DFT results

With DFT-r2SCAN, we obtain for TaMoO4 (space group I41md) a total magnetic moment per atom of 0.0 μB per atom.
In the lab, Mn2CoGe (F-43m) shows a saturation moment per atom of 0.7475 μB (polycrystal, 5 K, SQUID). Calculations on Mn2CoGe (space group Imm2) with DFT-r2SCAN yield a total magnetic moment per atom of 0.0 μB per atom.
Calculations on Nb6Mn6BeGeSi2As2 (space group P3) with DFT-r2SCAN yield a total magnetic moment per atom of 0.0 μB per atom.
With r²SCAN+rVV10, we obtain for AgGaNb2S5 (space group Pca21) a total magnetic moment per atom of 0.0 μB per atom.
With r²SCAN+rVV10, we obtain for BiSnCl5 (space group P63/m) a total magnetic moment per atom of 0.0 μB per atom.
Calculations on LaBiO2 (space group Cmcm) with r²SCAN+rVV10 yield a total magnetic moment per atom of 0.0 μB per atom.
With DFT-r2SCAN, we obtain for WSi (space group P4/nmm) a total magnetic moment per atom of 0.0 μB per atom.
Calculations on SrLa3SbSe4 (space group R3) with DFT-r2SCAN yield a total magnetic moment per atom of 0.0 μB per atom.
Calculations on TaRe2C (space group I4/mmm) with DFT-r2SCAN yield a total magnetic moment per atom of 0.0 μB per atom.
Calculations on HfSiF8 (space group P-1) with r²SCAN+rVV10 yield a total magnetic moment per atom of 0.0 μB per atom.
With DFT-r2SCAN, we obtain for InRuO4 (space group P21212) a total magnetic moment per atom of 0.0 μB per atom.
With DFT-r2SCAN, we obtain for MnTi3N3 (space group P4/nmm) (remark: the magnetic order is undecided) a total magnetic moment per atom of 0.0 μB per atom.
Calculations on ordered LaErMgIn0.5Al0.5 (space group P4mm) with DFT-r2SCAN (remark: 4f moments left out) yield a total magnetic moment per atom of 0.0 μB per atom.
Calculations on Ba2O(O2) (space group I41/amd) with DFT-r2SCAN yield a total magnetic moment per atom of 0.0 μB per atom.
Calculations on Zn3GaN3 (space group P21/c) with DFT-r2SCAN yield a total magnetic moment per atom of 0.0 μB per atom.
With DFT-r2SCAN, we obtain for Na3NbO4 (trisodium niobate) (space group I-42m) a total magnetic moment per atom of 0.0 μB per atom.
Calculations on V3Mn4Ga (space group Im-3m) with BEEF-vdW yield a total magnetic moment per atom of 0.3 μB per atom.
With DFT-r2SCAN, we obtain for Ti2NbAl2 (space group Immm) (remark: the magnetic order is undecided) a total magnetic moment per atom of 0.0 μB per atom.
With DFT-r2SCAN, we obtain for LuZn11 (space group Pm-3m) a total magnetic moment per atom of 0.0 μB per atom.
With DFT-r2SCAN, we obtain for CaMn3Ge (space group P6/mmm) a total magnetic moment per atom of 0.0 μB per atom.
With r²SCAN+U, we obtain for Mo2Si2O7 (space group C2/m) a total magnetic moment per atom of 0.0 μB per atom.
Calculations on BiCuNi2O6 (space group Pc) with r²SCAN+U+rVV10 yield a total magnetic moment per atom of 0.2 μB per atom.
With BEEF-vdW, we obtain for CuAl3Te5 (space group P1) a total magnetic moment per atom of 0.0 μB per atom.
With DFT-r2SCAN, we obtain for Na2Si (space group P3121) a total magnetic moment per atom of 0.0 μB per atom.
With DFT-r2SCAN, we obtain for NaHgAs (space group Pnma) a total magnetic moment per atom of 0.0 μB per atom.
With DFT-r2SCAN, we obtain for Fe4GeSi4 (space group P4mm) a total magnetic moment per atom of 0.0 μB per atom.
With r²SCAN+rVV10, we obtain for TiMnAuP (space group Pm) a total magnetic moment per atom of 0.0 μB per atom.
With r²SCAN+rVV10, we obtain for ordered Mg0.5Zn0.5Se (space group Pmn21) a total magnetic moment per atom of 0.0 μB per atom.
Calculations on BaZrN2 (space group I-42d) with DFT-r2SCAN yield a total magnetic moment per atom of 0.0 μB per atom.
Calculations on Ba2Y2S5 (space group I4/mmm) with DFT-r2SCAN yield a total magnetic moment per atom of 0.0 μB per atom.
Calculations on Cu2SiO5 (space group P-1) with DFT-r2SCAN yield a total magnetic moment per atom of 0.1 μB per atom.
Calculations on PtGaAlO5 (space group P-1) with DFT-r2SCAN yield a total magnetic moment per atom of 0.0 μB per atom.